First-principles data

crystal & space group & case & theory & calculated smallest direct gap [eV] & observed \\
\hline
rhombohedral SnZnS2 (tin zinc sulfide) & No. 160 & (0001) in-plane biaxial strain of +1.2% & rev-vdW-DF2 & 0.956 & - \\
orthorhombic ordered Sn0.5Si0.5O2 & No. 65 & (001) in-plane biaxial strain of +1% & SCAN & 2.685 & - \\
cubic Sr2HfPbO6 (strontium hafnium lead oxide) & No. 225 & - & LAK & 3.773 & - \\
cubic CsGeI3 & Pm-3m & - & rVV10+SOC & 0.402 & CsGeI3 (R3m): band gap 1.53 eV \\
zinc-blende MgTe & - & - & PBE0 & 3.753 & band gap 3.5 eV (quoted in the Experimental column of Table 1) \\
orthorhombic Y3In4AlN8 (yttrium indium aluminum nitride) & No. 21 & - & HSE06@PBE & 1.785 & - \\
Al2AsSb & R3m & at 2 GPa & HSE06@PBE & 1.219 & - \\
GaAlN2 & P3m1 & +2.25% shear strain between [11-20] and [1-100] & PBE0@PBE & 4.982 & - \\
trigonal ZrPCl & No. 156 & - & GW (G₀W₀@PBE) & 2.506 & - \\
Cs2Pt3S2Se2 & Fmm2 & - & GW (G₀W₀@PBE) & 2.422 & - \\
karrooite (MgTi2O5) & Cmcm & - & DFT-r2SCAN & 3.303 & band gap 3.6 eV (298 K) \\
cubic perovskite KMgF3 & - & - & GW (G₀W₀@PBE) & 11.38 & - \\
monoclinic BaCaHf2O6 (barium calcium hafnium oxide) & No. 6 & - & PW91 & 3.802 & - \\
tetragonal ordered Sn0.0625Si0.4375Ge0.5 & No. 115 & - & GLLB-SC & 0.577 & - \\
Sc2GaAlO6 & R3 & - & HSE03 & 5.887 & - \\
orthorhombic Hf2SiGeO8 & No. 44 & - & HSE03 & 4.019 & - \\
WSe2 (tungsten selenide) & - & two-dimensional (2D) nanosheet & revPBE & 1.534 & - \\
monoclinic Pb4SSeTe2 & No. 12 & +1.5% [100] uniaxial strain, lateral dimensions fixed & DFT (LDA) & 0.362 & - \\
monoclinic PbSc2ZrO6 (lead scandium zirconium oxide) & No. 14 & - & GLLB-SC & 2.080 & - \\
tetragonal Ba3Y2S6 (barium yttrium sulfide) & No. 139 & - & DFT-PBEsol & 1.542 & - \\
orthorhombic InAlAsSb & No. 25 & (100) in-plane biaxial strain of -1.5% & DFT-PBE & 0.211 & - \\
monoclinic Na2HPO4 & No. 4 & +1% axial strain in the [010] direction & HSE06@PBE & 6.862 & - \\
SnSSe & P-3m1 & - & DFT-HSE06 & 1.745 & - \\
cubic SnF2 (tin fluoride) & No. 225 & - & GW (G₀W₀@PBE) & 5.104 & - \\